Computed values

Task: estimate the PBE+U result for Zn4CrAlO7 (P6_3/mmc, no. 194).
Answer: cell volume per atom 11.4 Å³/atom

Q: What does DFT (PBE) give for WP2 (Cmc21)?
A: The cell volume per atom is 14.9 Å³/atom.
Experiment gives it a volume of 14.64 Å³/atom (diffraction).

Q: What does r2SCAN meta-GGA give for rock-salt LiBr (Fm-3m) (at 1.5 GPa)?
A: The cell volume per atom is 19.4 Å³/atom.
As measured, LiBr (Fm-3m) at ambient pressure has a volume of 20.81 Å³/atom (diffraction).

Q: What does DFT (PBEsol) give for Ga2BAsSb2 (I-4m2)?
A: The cell volume per atom is 18.9 Å³/atom.

Q: What does DFT (PBEsol) give for ferroelectric lithium metatantalate (R3c, no. 161) (+0.5% uniaxial strain parallel to [11-20])?
A: The cell volume per atom is 10.6 Å³/atom.
In experiments on unstrained LiTaO3 (R3c), the volume is 10.56 Å³/atom (diffraction).

Task: estimate the rigid-ion Morse (force field) result for NiZnO2 (P-4m2, no. 115) (remark: not the ground state; doubtful: it relaxed to a cell whose proportions differ from the given one's by over 8%).
Answer: cell volume per atom 11.8 Å³/atom

Task: estimate the DFT (PBE) result for bismuth orthotantalate (Cmmm, no. 65).
Answer: cell volume per atom 14.5 Å³/atom
When BiTaO4 (Pnna) is measured, the volume is 13.72 Å³/atom (diffraction).

Task: estimate the DFT (PBE) result for CaAl2HfO6 (Imm2, no. 44).
Answer: cell volume per atom 10.2 Å³/atom

Q: What does DFT (PBEsol) give for ZrPdNi2Si4 (Pm, no. 6) (+3% biaxial strain parallel to (001))?
A: The cell volume per atom is 14.1 Å³/atom.

Task: estimate the vdW-DF-C09 result for AgPb (Pm-3m, no. 221).
Answer: cell volume per atom 23.1 Å³/atom

Task: estimate the DFT (PBEsol) result for 4H diamond (C) (P63/mmc) (+1.6% uniaxial strain along [0001]).
Answer: cell volume per atom 5.7 Å³/atom
In the lab, unstrained C (Fd-3m) shows a volume of 5.67 Å³/atom (diffraction).

Task: estimate the PBE+D3(BJ) result for Be3MgO4 (I-42m, no. 121) (-1% biaxial strain parallel to (100)).
Answer: cell volume per atom 7.9 Å³/atom